DFT results

Mg4SnSe5 (Immm) by PBEsol+D3(BJ) (remark: doubtful: it includes the strain energy of another functional's geometry) → formation energy from the elements -1.07 eV atom⁻¹
Li2MgHgBi2 (P-4m2) by SOGGA → frequency of the lowest Γ-point optical mode (negative values denote imaginary frequencies) 15.54 cm^-1
PbSe (I4/mmm) by rVV10 → cell volume per atom 30.4 Å^3/atom; vs experiment: PbSe (Fm-3m): volume = 28.71 Å³/atom (diffraction)
Sc4In3N7 (R3m), -4.5% uniaxial strain along [0001], other dimensions held by DFT-r2SCAN (remark: without LO-TO splitting) → top zone-centre optical mode 671 cm^-1
ordered MgS0.5Te0.5 (P3m1), -1% uniaxial strain along [0001] by WC → theoretical minimum direct energy gap 1.521 eV
Ta4CN (I-4m2) by DFT-r2SCAN → out-of-plane (c-axis) ρλ product 18.54 10⁻¹⁶ Ω m²
MgCd2Hg2Te5 (I-4m2) by vdW-DF3-opt2 → formation energy from the elements -0.35 eV atom⁻¹
ordered Cd0.75Zn0.25S0.75Te0.25 (P3m1), -1.5% biaxial strain in the (0001) plane by BEEF-vdW → frequency of the lowest Γ-point optical mode (negative values denote imaginary frequencies) 24.33 cm^-1
rhombohedral MoB2, at 10 GPa by PET-MAD-S 1.6 (machine-learned potential) → frequency of the lowest Γ-point optical mode (negative values denote imaginary frequencies) 192.5 cm^-1
InAsO3 (R3m) by RS-DDH → theoretical minimum direct energy gap 6.019 eV
CaSe (F-43m) by DFT-HSE06 → theoretical band-gap energy 4.09 eV; vs experiment: CaSe (NaCl type, Fm-3m): band gap = 3.85 eV (single crystal, 2 K, indirect, X conduction band to Γ valence band)
wurtz-stannite Cu2ZnSiS4, +1.5% uniaxial strain along [001] by evGW0@r2SCAN → theoretical band-gap energy 2.43 eV; vs experiment: unstrained Cu2ZnSiS4 (orthorhombic, wurtzite-derived, Pmn21): band gap = 3.25 eV
PtNi2Co3 (P4/mmm) by r2SCAN+rVV10 → theoretical band-gap energy 0.00 eV
AgGaSn (Fmmm) by DFT-r2SCAN → formation energy from the elements 0.15 eV atom⁻¹
WPdSi2 (P4/mmm) by DFT-HSE06 (remark: doubtful: it includes the strain energy of another functional's geometry) → formation energy from the elements -0.14 eV atom⁻¹
TiAu4 (I4/m) by AM05 → formation energy from the elements -0.32 eV atom⁻¹
ordered Hf0.75Ti0.25NBr (Pm) by MACE-MPA-0+D3(BJ) (machine-learned potential) → cell volume per atom 18.2 Å^3/atom
CsNaMoCl6 (P312), -2.4% biaxial strain in the (0001) plane by DFT-r2SCAN → a-axis length 6.666 Å, lattice parameter c 7.815 Å, ρ_calc 2.565 g/cm³, mean nearest-neighbour distance 2.550 Å, shortest Na nearest-neighbour distance 2.738 Å, maximum distance from Na to its first-shell neighbors 2.738 Å
Pt2AuCu (P4/mmm) by r2SCAN+D3(BJ) → formation energy from the elements -0.04 eV atom⁻¹
Zn2HfTiO6 (R3) by SevenNet-l3i5+D3(BJ) (machine-learned potential) → frequency of the lowest Γ-point optical mode (negative values denote imaginary frequencies) 92.19 cm^-1
cubic Ca2Ge, -0.75% biaxial strain in the (001) plane by DFT-r2SCAN → ρ_calc 2.776 g/cm³, mean nearest-neighbour distance 3.096 Å, shortest Ge nearest-neighbour distance 3.096 Å, maximum distance from Ge to its first-shell neighbors 3.096 Å, ε⊥ (normal to the (001) plane) 0.238 %
Mg2ZrIn5 (C222) by DFT-r2SCAN → average distance between In and its 12 nearest neighbours 3.233 Å
Si5C (P3m1), -0.8% biaxial strain in the (0001) plane by DFT-r2SCAN → density of electronic states g(E) within roughly 0.2 eV on either side of the Fermi level 0.084 states/eV per atom, energy relative to the unstrained structure 1.516 meV per atom, average in-plane stress (tensile positive) -1.721 GPa
Pt2Cu3 (R-3m) by DFT-PBEsol (remark: without LO-TO splitting) → top zone-centre optical mode 255 cm^-1